Calculated properties

Formula	Space group	observed	Theory	Remark	Result
hexagonal GaCoPu	P-62m, no. 189	-	r2SCAN meta-GGA	-	plasma frequency 2.78 eV; rms Fermi velocity 2.20 ×10⁵ m/s; resistivity times mean free path 17.8 ×10⁻¹⁶ Ω m²; lowest plasma frequency 2.50 eV; highest plasma frequency 3.26 eV; resistivity times mean free path along best axis 10.6 ×10⁻¹⁶ Ω m²
YAu2Zn6	P4/mmm	-	r2SCAN meta-GGA	-	mean Bader basin volume (Y) 15.5 Å³; mean Bader basin volume (Au) 25.4 Å³; mean Bader basin volume (Zn) 14.4 Å³
monoclinic HgRb3F6	P21/c, no. 14	-	r2SCAN meta-GGA	-	electron density of states mass 27 m_e; effective density of conduction states at 300 K 3.5e+21 per cm³; distance to the next conduction band of its spin 0.00 eV; hole mass 31 m_e; hole density of states mass 15 m_e; effective density of valence states at 300 K 1.5e+21 per cm³
orthorhombic Sn4RhBa	Cmcm, no. 63	-	r2SCAN meta-GGA	-	nearest neighbours (Rh–Sn) 2.60 Å; nearest neighbours (Sn–Sn) 3.05 Å; nearest neighbours (Ba–Sn) 3.41 Å
tetragonal TiIr2Ge	I4/mmm, no. 139	-	r2SCAN meta-GGA	-	absorption of a small sphere in water (400 to 700 nm) 7.0 μm²/μm³; absorption of a small sphere in water (700 to 1350 nm) 2.9 μm²/μm³
tysonite LaF3	P-3c1, no. 165	field gradient asymmetry = 0.82 (for La, by nuclear magnetic resonance, on a powder), quadrupole coupling = 15.9 MHz (for La, for ¹³⁹La, by nuclear magnetic resonance, on a powder)	r2SCAN meta-GGA	-	field gradient Vzz (La) -3.43 ×10²¹ V/m²; field gradient's asymmetry (La) 0.83; quadrupole coupling size (La) 17.1 MHz; highest NQR line (La) 3.39 MHz
Cs11Tl6Cl29	C2/m	-	r2SCAN+rVV10	-	electron mass (along b) 0.47 m_e; electron mass (along c) 0.60 m_e
InThNS2	P4/nmm	-	r2SCAN shifted to the HSE06 gap	-	calculated onset above band gap 0.58 eV; onset of direct absorption at 10 per μm 3.21 eV; direct absorption at 589 nm 3.0 per μm; efficiency of an ideal solar cell 0.5 μm thick by direct absorption 17.7 %
hexagonal Cu3Sb	P63/mmc, no. 194	-	r2SCAN meta-GGA	-	electrons per atom (filled shells, Cu 3d) 9.8; band centre from the Fermi level (filled shells, Cu 3d) -3.41 eV; electrons per atom (filled shells, Sb 5s) 1.8; band centre from the Fermi level (filled shells, Sb 5s) -10.05 eV; electrons per atom (filled shells, Sb 5p) 4.0; band centre from the Fermi level (filled shells, Sb 5p) -4.32 eV
orthorhombic NiSbAs	Pmn21, no. 31	-	HSE06 hybrid DFT	-	calculated band gap 0.00 eV
orthorhombic CuSb2	Pnnm, no. 58	-	r2SCAN meta-GGA	-	interband ε2 (0.5 eV) 61; interband ε2 (0.75 eV) 42; interband ε2 (1 eV) 41; interband ε2 (1.25 eV) 50; interband ε2 (1.5 eV) 49; interband ε2 (2 eV) 26
triclinic C10H6N2O2	P-1, no. 2	-	r2SCAN+rVV10	-	mean Bader basin volume (C) 9.6 Å³; mean Bader basin volume (H) 6.0 Å³; mean Bader basin volume (O) 14.7 Å³; mean Bader basin volume (N) 22.5 Å³
rhombohedral La3AsO3	R-3, no. 148	-	r2SCAN meta-GGA	-	bulk modulus 83 GPa
Sc4SiSe3	P2/c	-	r2SCAN meta-GGA	-	elastic constant (C46) 15.9 GPa
tetragonal CaRb2H4	I4/mmm, no. 139	-	r2SCAN meta-GGA	-	electron mass (in the ab plane) 0.55 m_e; electron mass (along c) 16 m_e
orthorhombic Al3Y2	Fdd2, no. 43	-	r2SCAN meta-GGA	-	elastic constant (C44) 49.8 GPa; elastic constant (C55) 51.3 GPa; elastic constant (C66) 44.0 GPa
orthorhombic Pd5HfSc2	Pbam, no. 55	-	r2SCAN meta-GGA	-	absorption of a small sphere in water (400 to 700 nm) 20 μm²/μm³; absorption of a small sphere in water (700 to 1350 nm) 6.6 μm²/μm³
orthorhombic Ba2SbO5	Pnma, no. 62	-	r2SCAN meta-GGA	-	calculated band gap 0.00 eV
triclinic MoBa2F7	P1, no. 1	-	r2SCAN+U	-	mean Bader charge (Ba) 1.74 e; mean Bader charge (Mo) 2.13 e; mean Bader charge (F) -0.80 e
rhombohedral Bi4Ni5Mg4	R3m, no. 160	-	r2SCAN meta-GGA	-	permittivity at 633 nm (ε1) 4.9; permittivity at 633 nm (ε2) 9.8
monoclinic Al3AuSc6	P21/m, no. 11	-	r2SCAN meta-GGA	-	plasma frequency 1.54 eV; rms Fermi velocity 1.78 ×10⁵ m/s; resistivity times mean free path 40.3 ×10⁻¹⁶ Ω m²; lowest plasma frequency 1.21 eV; highest plasma frequency 1.89 eV; resistivity times mean free path along best axis 26.5 ×10⁻¹⁶ Ω m²
monoclinic InPtLa3	C2/m, no. 12	-	r2SCAN meta-GGA	metallic, and in good metals electrons carry most of the heat	bulk over shear modulus 2.83; longitudinal sound speed 2.72 km/s; transverse sound speed 1.33 km/s; mean sound speed 1.50 km/s; Debye temperature 140 K; minimum lattice thermal conductivity 0.29 W/(m K)
hexagonal In2Pt3Sr	P6/mmm, no. 191	-	r2SCAN meta-GGA	metallic, and in good metals electrons carry most of the heat	bulk over shear modulus 2.09; longitudinal sound speed 4.05 km/s; transverse sound speed 2.19 km/s; mean sound speed 2.44 km/s; Debye temperature 264 K; minimum lattice thermal conductivity 0.62 W/(m K)
orthorhombic AgZr3	Imm2, no. 44	-	r2SCAN meta-GGA	-	interband ε2 (0.5 eV) 80; interband ε2 (0.75 eV) 75; interband ε2 (1 eV) 53; interband ε2 (1.25 eV) 44; interband ε2 (1.5 eV) 28; interband ε2 (2 eV) 24
monoclinic Zr2SbSe6	C2/m, no. 12	-	r2SCAN+rVV10	-	interband ε2 (0.5 eV) 3.0; interband ε2 (0.75 eV) 5.2; interband ε2 (1 eV) 5.3; interband ε2 (1.25 eV) 8.1; interband ε2 (1.5 eV) 11; interband ε2 (2 eV) 6.3
triclinic V3O4F2	P-1, no. 2	-	r2SCAN+U	-	calculated whole band gap of the insulating spin 3.97 eV
La2Pd4AgAs3	P-4m2	-	r2SCAN meta-GGA	-	field gradient Vzz (La) 1.56 ×10²¹ V/m²; field gradient's asymmetry (La) 0.28; quadrupole coupling size (La) 7.77 MHz; highest NQR line (La) 1.65 MHz; field gradient Vzz (Ag) 6.43 ×10²¹ V/m²; field gradient's asymmetry (Ag) 0.00
rhombohedral Zn2Au2Pd	R-3m, no. 166	-	r2SCAN meta-GGA	-	volume 15.4 Å³ per atom
CoSb2F12	P-1	-	r2SCAN+U+rVV10	-	net moment 0.00 μB per atom
orthorhombic Zn2Pd8As	Immm, no. 71	-	r2SCAN meta-GGA	-	volume 15.1 Å³ per atom
tetragonal Hf2MgSc9	P4/mmm, no. 123	-	r2SCAN meta-GGA	-	net moment 0.00 μB per atom
double perovskite MnNiY2O6	-	-	r2SCAN+U	-	shear modulus 92.9 GPa; Young's modulus 240 GPa; Poisson ratio 0.29; density 5.93 g/cm³; hydrostatic bulk modulus 194 GPa; universal anisotropy index 0.14